DFT results

Y3PdCd2 in P4/mmm
functional: GGA-PBEsol
average volume per atom: 23.4 Å³ per atom

nickel oxide (NiO) in Fm-3m, +0.8% biaxial strain in the (001) plane
functional: r²SCAN
remark: not the ground state
average volume per atom: 9.3 Å³ per atom
measured: unstrained NiO (Fm-3m): volume = 9.11 Å³/atom (diffraction)

C12H10Cl2HgN2O4 in P-1
functional: rVV10
average volume per atom: 11.1 Å³ per atom
measured: volume = 11.63 Å³/atom (298 K, diffraction)

Hf8Ni4As3P in Cm, -0.75% biaxial strain in the (001) plane
functional: GGA-PBEsol
average volume per atom: 16.4 Å³ per atom

Hf3Mn2Pd in P4/mmm, +2% biaxial strain in the (110) plane
functional: GGA-PBEsol
average volume per atom: 16.4 Å³ per atom

zinc selenide (ZnSe) in P4_2/mnm
functional: Stillinger-Weber (force field)
average volume per atom: 25.2 Å³ per atom
measured: ZnSe (F-43m): volume = 22.55 Å³/atom (diffraction)

TiNbRu2Co2 in Imm2, +0.75% biaxial strain in the (010) plane
functional: HSE12s
average volume per atom: 13.7 Å³ per atom

In2Ga2P3Sb in Cm
functional: GFN1-xTB (tight binding)
average volume per atom: 25.2 Å³ per atom

HfFe4Al8 in I4/mmm, at 2.5 GPa
functional: PET-OMat-S (machine-learned potential)
average volume per atom: 13.8 Å³ per atom

Cd8SSe7 in P3m1
functional: r²SCAN
average volume per atom: 28.5 Å³ per atom

bismuth telluride (Bi2Te3) in R-3m, at 2 GPa
functional: GGA-PBEsol
average volume per atom: 31.1 Å³ per atom
measured: Bi2Te3 (R-3m) at ambient pressure: volume = 33.95 Å³/atom (diffraction)

Cu2Ge2SSe3 in Cmmm
functional: PET-OMat-S (machine-learned potential)
average volume per atom: 18.8 Å³ per atom

Fe2Pd3Ni3 in Pmmm
functional: r²SCAN
average volume per atom: 12.7 Å³ per atom

LuNi2TaO6 in R3
functional: HSE
average volume per atom: 11.3 Å³ per atom

SrCaCo8Sn4 in I422
functional: GGA-PBEsol
average volume per atom: 16.6 Å³ per atom

AuCuSb in P2_13
functional: BEEF-vdW
average volume per atom: 20.6 Å³ per atom